LaAuSn (P63mc): theory against experiment

Lattice constant c. Calculations give 7.746 Å with GGA-PBEsol and 8.065 Å with r²SCAN. Experiment gives 7.863 Å (LiGaGe-type hexagonal, single crystal, 296 K, single-crystal XRD).

Lattice constant a. Calculations give 4.761 Å with r²SCAN and 4.752 Å with GGA-PBEsol. In the lab it is 4.738 Å (LiGaGe-type hexagonal, single crystal, 296 K, single-crystal XRD).